compound, symmetry, case, method, remark, result, observed
Mn2Ni3, I4/mmm, -, PBEsol+DMFT, not the ground state, largest long-lived d-shell local moment in the paramagnetic state 3.576 μB; max. instantaneous d moment 3.724 μB, -
Y3Sc3Al2N8, R3m, -, DFT (PBEsol), -, E_f -1.7 eV per atom, -
NiPdIn2, Pmm2, +0.5% biaxial strain in the (001) plane, DFT (PBEsol), -, electronic density of states near the Fermi level (within about 0.4 eV) 0.421 states/eV per atom; energy relative to the unstrained structure 0.515 meV atom⁻¹; average in-plane stress (tensile positive) 0.946 GPa, -
Hf2ZrVMn2Si4, Cm, +0.8% uniaxial strain along [010], r2SCAN meta-GGA, -, V/N 15 Å^3/atom, -
C10H8I2N2Pt, C2/c, at 0.5 GPa, PET-OMat-S+D3(BJ) (machine-learned potential), doubtful: it relaxed to a cell whose proportions differ from the given one's by over 8%, V/N 12 Å^3/atom, "C10H8I2N2Pt (C2/c) at ambient pressure: volume 13.24 Å³/atom (295 K, diffraction)"
La4Au3Ga, Pmm2, -, r2SCAN meta-GGA, -, computed band gap 0.0 eV, -
CaCu5-type YCo5, -, +2.25% shear strain between [11-20] and [1-100], DFT (PBEsol), -, mean NN distance 2.451 angstrom; shortest bond length from Co to its first coordination sphere 2.375 angstrom; longest Co bond length in the first coordination shell 2.438 angstrom, -
Fe5Pb, P-3m1, spins ferromagnetic, r2SCAN meta-GGA, -, magnetization M 2.2 Bohr magnetons per atom, -
C4H4O2, P2_1, -, DFT-LDA, -, V/N 9 Å^3/atom, "volume 10.73 Å³/atom (262 K, diffraction)"
Ti2Zr2CN3, R-3m, -, DFT (PBEsol), -, electronic density of states near the Fermi level (within about 0.2 eV) 0.335 states/eV per atom, -
Co6AgCu, C2/m, -, r2SCAN meta-GGA, -, magnetization M 1.4 Bohr magnetons per atom, -
W2Au, C2/m, -, HISS, -, computed band gap 0.0 eV, -